Computed values

We ran r2SCAN+rVV10 on Gd3YO6 (R-3) and found that its volume is 15.4 Å3/atom. When Sr7Zr8Sb(BO3)16 (P-1) is calculated with PBEsol, the volume is 12.1 Å3/atom. We ran r2SCAN on β-ZrSi (Cmcm) (no spin) and found that its volume is 17.6 Å3/atom. Experimentally, ZrSi (Cmcm) has a volume of 17.49 Å³/atom (diffraction). We ran r2SCAN+U+rVV10 on 1T-GeI2 and found that its volume is 35.5 Å3/atom. Experiment gives GeI2 (P-6m2) a volume of 32.94 Å³/atom (diffraction). When KCu3Te2 (C2/m) is calculated with r2SCANh, the volume is 23.6 Å3/atom. When it is measured, the volume is 23.66 Å³/atom (diffraction). When Hf6InN (R-3) is calculated with r2SCAN, the volume is 19.6 Å3/atom. When Ru2Be2Ga (P4/mbm) is calculated with r2SCAN, the volume is 11.0 Å3/atom. We ran r2SCAN on TiSi (Fm-3m) and found that its volume is 16.5 Å3/atom. When Ag3CuTa12O32 (P222) is calculated with HSE06, the volume is 11.0 Å3/atom. We ran r2SCAN on Mn2Pd3 (I4/mmm) and found that its volume is 14.8 Å3/atom. When NaBa2O (Cmme) is calculated with r2SCAN+rVV10, the volume is 44.4 Å3/atom. We ran r2SCAN on La4Ir2Cl (R-3m) and found that its volume is 31.6 Å3/atom. We ran r2SCAN on CuGeAs2 (I-42d) and found that its volume is 21.2 Å3/atom. When Ti47MoIn16 (Cm) is calculated with r2SCAN, the volume is 18.3 Å3/atom. We ran r2SCAN on BaSr2Sn3O9 (C2) and found that its volume is 13.6 Å3/atom. We ran r2SCAN on Nb3GaC2 (P6_3/mmc) and found that its volume is 13.3 Å3/atom.